Calculations on Zn3SnS2Se2 (Cmmm, no. 65) with mTASK yield an average DOS within approximately ±0.2 eV of the Fermi level of 0.118 states/eV per atom.

Calculations on Ba2CaGeTe4 (P2/m, no. 10) (same cell size and shape as Ba2CaSnTe4) with LDA yield a calculated minimum direct band gap of 1.356 eV.

With r²SCAN, we obtain for PtV2Si2 (P4/mbm) an e-ph resistivity at room temperature (I ∥ ab) of 90.64 uOhm cm, a ρph(300 K) along c of 65.35 uOhm cm, an electron-phonon coupling constant λ of 0.659 and a mean free path of electrons at room temperature of 2.533 nm.

With GGA-PBEsol, we obtain for VTa4 (R-3m, no. 166) a basal-plane resistivity scaling figure of merit (ρ0λ) of 5.316 10⁻¹⁶ Ω m², a ρλ figure of merit for c-axis transport of 5.071 10⁻¹⁶ Ω m², a Hill-averaged Poisson ratio of 0.362, a longitudinal sound velocity vl (polycrystalline) of 4.319 km/s, an isotropic aggregate VS of 2.007 km/s and a Debye temperature ΘD from the average sound velocity of 262.9 K.

Calculations on CaZrP2 (R-3m, no. 166) with r²SCAN yield a V/N of 21.3 Å³ per atom.

With PET-OMAD-S (machine-learned potential), we obtain for calcium difluoride (Fm-3m, no. 225) (optimized from an Immm cell) an isotropic shear modulus μ (Hill approximation) of 43.40 GPa, a Young's modulus E in the Hill approximation of 110.8 GPa, a C11 of 164.7 GPa, a C12 of 41.67 GPa, a C44 of 34.27 GPa and an energy relative to the fluorite phase of -0.04 meV atom⁻¹. Experimentally, it has a shear modulus of 42.7 GPa (298 K, ultrasonic pulse superposition), a Young's modulus of 103 GPa, a C11 of 162.8 GPa (fluorite, single crystal), a C12 of 43.98 GPa (single crystal, 298 K) and a C44 of 33.8 GPa (single crystal, 295.5 K).

Calculations on Cs3BS2O (Pm, no. 6) with MACE-MPA-0 (machine-learned potential) yield a V/N of 47.2 Å³ per atom.

With WC, we obtain for Ag2Al (Cmmm, no. 65) an average DOS within approximately ±0.2 eV of the Fermi level of 0.257 states/eV per atom.

With r2SCAN+D3(BJ), we obtain for MgZnPb2Br8 (C2/m) a V/N of 30.6 Å³ per atom.

Calculations on Al2PAs (P-4m2, no. 115) (pressurized to 2 GPa) with LDA yield a V/N of 20.9 Å³ per atom.

With SevenNet-0 (machine-learned potential), we obtain for TaSn3S4Se4 (P3m1, no. 156) (remark: doubtful: it includes the strain energy of another functional's geometry) a ΔEf of -0.50 eV/atom.

Calculations on Ca6HfSe5S3 (Fmm2, no. 42) with GGA-PBEsol yield a longitudinal sound velocity vl (polycrystalline) of 4.788 km/s, an isotropic aggregate VS of 2.841 km/s and a Debye temperature ΘD from the average sound velocity of 319.4 K.